Sn2BiNbO6 (R3), +3% uniaxial strain along [11-20] / r²SCAN+rVV10 / calculated minimum vertical band gap 2.600 eV
hafnium titanium oxide HfTi₇O₁₆ (P1), uniaxially strained by +2% along [001] / HSE06 / calculated minimum vertical band gap 3.957 eV
half-Heusler TiPtGe, [001]–[110] shear strain: +1.2% / DD-r²SCANH / calculated minimum vertical band gap 2.303 eV
Be₄Zn₂Se₅Te (P3m1), (0001) in-plane biaxial strain of +0.5% / evGW0@r²SCAN / calculated minimum vertical band gap 3.449 eV
copper gold bismuth telluride CuAuBi₂Te₆ (Cm), uniaxially strained by +1.6% along [001] / HISS+SOC (remark: doubtful: the gap is so narrow that the bands may be crossed or inverted) / calculated minimum vertical band gap 0.148 eV
lutetium copper oxide LuCuO₂ (R-3m) / r²SCAN / calculated minimum vertical band gap 3.017 eV
Cd₆S₅Te (R3), uniaxially strained by -0.5% along [1-100] / GW (G0W0@r²SCAN) / calculated minimum vertical band gap 1.877 eV
Ag₂HgSiSe₃Te (Cm), (010) in-plane biaxial strain of +1.5% / HSE12s / calculated minimum vertical band gap 0.879 eV
HgCd3Se2Te2 (P3m1) / r²SCANh / calculated minimum vertical band gap 0.629 eV
NaCaPbNbO₆ (F-43m) / TASK / calculated minimum vertical band gap 3.046 eV
Al₇Sb₅As₂ (R3m), (0001) in-plane biaxial strain of -1% / WC / calculated minimum vertical band gap 0.578 eV
RbBrF (I4/mmm), in the RbClF lattice / HSE06 / calculated minimum vertical band gap 3.979 eV / m_h* (harmonic average over directions) 2.037 mₑ
orthopyroxene MgGeO₃, (001) in-plane biaxial strain of -0.75% / LDA / calculated minimum vertical band gap 3.088 eV [lab value: unstrained MgGeO3 (Pbca): optical gap 5.68 eV (polycrystal, 295 K, diffuse reflectance)]
GaAl4B3As8 (Cm), on the lattice of GaAl4B3P8 / r²SCAN / calculated minimum vertical band gap 0.807 eV
potassium beryllium fluoride KBe₂F₅ (C2), uniaxially strained by +1% along [001] / r²SCANh / calculated minimum vertical band gap 9.120 eV
zinc-blende BeTe, (111) in-plane biaxial strain of +1.6% / HSE06 / calculated minimum vertical band gap 4.308 eV / m_h* (harmonic average over directions) 0.287 mₑ / energy difference ΔE with respect to the unstrained lattice 5.057 meV/atom / mean in-plane stress (negative in compression) 2.211 GPa [lab value: unstrained BeTe (zinc blende, F-43m): smallest direct gap 4.1 eV (300 K, optical reflection)]
sodium copper selenide NaCuSe (Cmme) / HSE06 / calculated minimum vertical band gap 3.264 eV
SiO₂ (Cc), [010]–[001] shear strain: +1.5% / HSE06 / calculated minimum vertical band gap 7.418 eV / energy difference ΔE with respect to the unstrained lattice 0.323 meV/atom / shear component of the stress tensor 0.400 GPa [lab value: unstrained SiO2 (P42/mnm): optical gap 8.75 eV (single crystal, 290 K, optical absorption threshold)]
BaTi2O5 (C2/m), at 8 GPa / PBEsol / calculated minimum vertical band gap 2.345 eV
HgPbZnCdS₄ (Cm) / WC / calculated minimum vertical band gap 1.381 eV
Zn₂HgS₂Te (I-4m2), under an applied pressure of 1.5 GPa / DD-r²SCANH / calculated minimum vertical band gap 1.357 eV
silver niobium oxide Ag₃NbO₄ (I-42m) / HSE06 / calculated minimum vertical band gap 2.085 eV
Al6NP3As2 (Pm) / HSE06 / calculated minimum vertical band gap 0.804 eV
AgAuB2S4 (I-4) / TM / calculated minimum vertical band gap 2.094 eV
C₄H₆N₄O₃Se₂ (P-1), (100) in-plane biaxial strain of -0.8% / HSE06+D3(BJ) / calculated minimum vertical band gap 4.244 eV
magnesium cadmium tin antimonide MgCdSn₂Sb₄ (I-4) / HSE06 / calculated minimum vertical band gap 0.558 eV / m_h* (harmonic average over directions) 0.095 mₑ
C₄H₆I₂N₂Zn (Cmcm) / r²SCAN+D3(BJ) / calculated minimum vertical band gap 4.276 eV
Na2AgCoCl6 (P-3m1) / B3LYP / calculated minimum vertical band gap 2.934 eV
CsNaBi2Ti4O12 (Amm2) / DD-RSH-CAM / calculated minimum vertical band gap 5.321 eV
InGa₅AsSb₅ (P3m1), in the InAl₅AsSb₅ lattice / HSE06 / calculated minimum vertical band gap 0.490 eV
strontium cadmium oxide Sr₃CdO₄ (Pm-3m) / evGW@r²SCAN / calculated minimum vertical band gap 2.619 eV
strontium nickel palladium sulfide Sr₂NiPdS₄ (C2/m) / GW (G0W0@r²SCAN) / calculated minimum vertical band gap 0.779 eV